DFT results

| crystal | space group | case | expt. | theory | calculated E<sub>gap</sub> [eV] |
|---|---|---|---|---|---|
| Ag2InGaSe4 | I-42m | - | AgGa0.5In0.5Se2 (alloy, I-42d): band gap = 1.4 eV (optical transmission edge) | HISS | 1.19 |
| La2Cu3Si | Pmm2 | - | - | HSE06 | 0.00 |
| BSiAsN4 | R3 | on the lattice of BSiPN4 | - | HSE06 | 5.93 |
| Al<sub>2</sub>Se<sub>5</sub> | #87 | - | - | GW (G0W0 from HSE06) | 2.79 |
| Pd2Cu3 | C2/m | - | - | AM05 | 0.00 |
| IrPt<sub>5</sub> | #12 | - | - | HSE06 | 0.00 |
| BaPdGe<sub>3</sub> | #107 | P = 2 GPa | - | r2SCAN | 0.00 |
| wurtz-stannite Cu<sub>2</sub>CdSiS<sub>4</sub> | - | P = 7.5 GPa | Cu2CdSiS4 (Pmn21) at ambient pressure: band gap = 2.52 eV (powder, UV/Vis/NIR diffuse reflectance) | DD-r2SCANH | 2.84 |
| In<sub>2</sub>AlBP<sub>4</sub> | #38 | - | - | TPSSh | 0.89 |
| ordered MgSe<sub>0.5</sub>Te<sub>0.5</sub> | #122 | +1.5% biaxial strain parallel to (100), zero out-of-plane strain | - | evGW0@PBEsol | 3.49 |
| NaTi<sub>2</sub>BiO<sub>6</sub> | #146 | - | Bi0.5Na0.5TiO3 (rhombohedral perovskite, R3c): band gap = 3.3 eV | HSE06 | 4.06 |
| V<sub>3</sub>WSi<sub>2</sub> | #42 | - | - | HSE06 | 0.00 |
| Ca<sub>3</sub>AsFBr<sub>2</sub> | #123 | - | - | PBEsol | 1.57 |
| PbGeSi<sub>4</sub> | #44 | - | - | PBEsol | 0.00 |
| Ti2GeSi3 | Cm | - | - | r2SCAN+SOC | 0.00 |
| rhombohedral LaAlO3 | R-3c | +1.5% shear strain between [1-100] and [11-20] | unstrained LaAlO3 (perovskite, R-3c): band gap = 5.6 eV | PBEsol+D3(BJ) | 3.68 |
| mercuric fluoride | #62 | uniaxially strained by +2% along [100] | - | DD-r2SCANH | 4.06 |
| Hf<sub>2</sub>TiSeS<sub>5</sub> | #8 | - | - | HSE06+D3(BJ) | 1.14 |
| ordered Cs<sub>0.75</sub>Rb<sub>0.25</sub>AsH | #1 | P = 1 GPa | - | DD-RSH-CAM+SOC | 1.82 |
| Sr<sub>2</sub>GaO<sub>4</sub> | #139 | - | - | rMS-RPBEl | 0.00 |
| cubic perovskite strontium ferrate(IV) | - | uniaxially strained by +3% along [001] | SrFeO3 (Pm-3m): band gap = 0.0 eV (film, ellipsometry) | PBEsol+DMFT | 0.00 |
| C54 titanium digermanide | #70 | uniaxially strained by -1.5% along [001] | unstrained TiGe2 (Fddd): band gap = 0 eV (metallic, no gap) | HSE06 | 0.00 |
| IrPt2Zn | P4/mmm | - | - | HSE12s | 0.00 |
| Pb<sub>3</sub>Sn<sub>2</sub>S<sub>5</sub> | #166 | - | - | HISS | 0.43 |